Simulation summary

Calculations on trigonal Mg2CdZnO4 (P3m1) (+1% (11-20) biaxial strain) with PBEsol yield a lowest zone-center optical phonon frequency (negative if imaginary) of 53.49 1/cm.
With MACE-MPA-0 (machine-learned potential), we obtain for cubic Bi2Pb2O7 (Fd-3m) a longitudinal wave velocity of the polycrystalline aggregate of 4.299 km/s, an aggregate shear-wave velocity VS of 2.284 km/s and a Debye temperature from elastic wave velocities of 299.6 K.
Calculations on tetragonal LuPb2TaO6 (P4/mmm) with PBEsol (remark: doubtful) yield a me* of 0.46 m₀.
With PBEsol, we obtain for monoclinic CuGaW2O8 (P2) (-1.5% (100) biaxial strain) (remark: doubtful) a harmonic average of the effective mass of holes over crystal directions of 1.772 m₀.
With r²SCAN, we obtain for monoclinic Ge2Sb2Te5 (GST-225) (Cm) a mean atomic volume of 31.8 Å^3/atom.
Calculations on MoHfSiN (R3m) with optB88-vdW yield an average DOS within approximately ±0.2 eV of the Fermi level of 0.742 states/eV per atom and an average electron speed at the Fermi level of 3.080 10⁵ m/s.
With GFN1-xTB (tight binding), we obtain for orthorhombic In3P2As (Imm2) a mean atomic volume of 27.0 Å^3/atom.
Calculations on BiSbO4 (P-4m2) (at 15 GPa) with PBEsol yield an average DOS within approximately ±0.2 eV of the Fermi level of 0.154 states/eV per atom.
With PBE+D3(BJ), we obtain for Cd2SeSO8 (Amm2) (+0.8% biaxial strain in the (001) plane) a me* of 0.41 m₀.
As measured, MgSiN2 (Pna21) has a smallest direct gap of 6.35 eV (film, optical transmittance). Calculations on chalcopyrite magnesium silicon nitride (-2.4% (001) biaxial strain) with LDA yield a theoretical direct band gap of 3.704 eV.
Experiment gives Mg0.5Zn0.5O (alloy) a band gap of 4.5 eV (film, metastable solid solution). With revPBE+D3(BJ), we obtain for MgZnO2 (R-3m) a theoretical energy band gap of 2.39 eV.
Calculations on hexagonal TaSiC2 (P63mc) with SevenNet-0 (machine-learned potential) (remark: without LO-TO splitting) yield a highest Γ-point phonon frequency of 792 1/cm.
Calculations on monoclinic ScGa2AlN4 (Pm) (uniaxial strain ε = -1% along [010]) with revPBE yield a theoretical energy band gap of 2.71 eV.
With PBE+D3(BJ), we obtain for tetragonal SnCdO2 (P4mm) (remark: doubtful: the cell is unstable against strain in DFT) an elastic stiffness constant C11 of 39.79 GPa, an elastic stiffness constant C12 of 62.92 GPa, an elastic stiffness constant C13 of 18.50 GPa, an elastic stiffness constant C33 of 30.65 GPa and an elastic stiffness constant C44 of -20.69 GPa.
With PBE, we obtain for tetragonal La2PbS4 (I-42d) (uniaxial strain ε = +1.5% along [110]) a harmonic average of the effective mass of holes over crystal directions of 1.010 m₀, an elastic strain energy of 0.665 meV/atom and an applied uniaxial stress (σ > 0 for tension) of 0.589 GPa.
With revTPSS, we obtain for tetragonal Hg5STe4 (I4/mmm) an average DOS within approximately ±0.2 eV of the Fermi level of 0.573 states/eV per atom.
Experimentally, unstrained Ni3Si (Pm-3m) has a band gap of 0 eV (metallic, no gap). With PBEsol, we obtain for L12 trinickel silicide (at the lattice parameters of Ni3Ge) a theoretical energy band gap of 0.00 eV.
Calculations on monoclinic SiWO5 (Pm) (+0.5% (001) biaxial strain) with PBEsol yield an elastic strain energy of 0.014 meV/atom and an average in-plane stress (tensile positive) of 0.400 GPa.
With PET-OMat-S (machine-learned potential), we obtain for orthorhombic La4Mn3FeSi4 (Pmm2) (-1.5% (001) biaxial strain) a mean atomic volume of 20.6 Å^3/atom.
With PBEsol, we obtain for CdSnF6 (R-3) a theoretical direct band gap of 3.931 eV.
Calculations on FeCoB2 (Pmn21) (+1.5% biaxial strain in the (010) plane, other dimensions held) with PBEsol yield a theoretical energy band gap of 0.00 eV.
With BLYP, we obtain for trigonal Co3Cu2 (P-3m1) (uniaxial strain ε = +2.4% along [0001]) a magnetic moment of 0.92 μ_B/atom.
With r2SCAN+D4, we obtain for cubic Li3Au (Fm-3m) an average DOS within approximately ±0.2 eV of the Fermi level of 0.307 states/eV per atom and an average electron speed at the Fermi level of 7.682 10⁵ m/s.
With PBE, we obtain for Bi2O3 (P-3m1) (at 1.5 GPa) a lowest zone-center optical phonon frequency (negative if imaginary) of 39.89 1/cm.
Calculations on CsMo2N6 (Fd-3m) (at 7.5 GPa) with MACE-MPA-0 (machine-learned potential) yield a mean atomic volume of 15.7 Å^3/atom.
In the lab, unstrained Ga0.5In0.5P (alloy, F-43m) shows a band gap of 1.98 eV. Calculations on trigonal InGaP2 (P3m1) (+1.8% shear deformation between [1-100] and [11-20]) with PBE yield a theoretical energy band gap of 0.42 eV.
With PBE, we obtain for tetragonal Cd3Cu3P4 (P-42m) a lattice parameter a of 5.858 Å, a c lattice constant of 5.768 Å, a theoretical density of 5.467 g/cm3, a nearest-neighbor distance averaged over all atoms of 2.463 Å, a minimum distance from Cu to its nearest neighbors of 2.354 Å and a first-shell Cu bond distance (max.) of 2.368 Å.
With MACE-MPA-0 (machine-learned potential), we obtain for tetragonal CaZnTi2O6 (P4/mmm) a mean atomic volume of 11.5 Å^3/atom.
Calculations on rhombohedral IrCu6Al (R-3m) with rSCAN (remark: doubtful: it includes the strain energy of another functional's geometry) yield a heat of formation of 0.01 eV/atom.
With PBE, we obtain for rhombohedral Nb4Se3 (R-3m) a heat of formation of -0.23 eV/atom.
Calculations on α-lithium nitride (uniaxial strain ε = -0.5% along [0001]) with PBEsol yield an elastic strain energy of 0.204 meV/atom and an applied uniaxial stress (σ > 0 for tension) of -0.753 GPa.
Calculations on trigonal TiGeSi2O8 (P3m1) with HSE06 yield a theoretical energy band gap of 6.17 eV.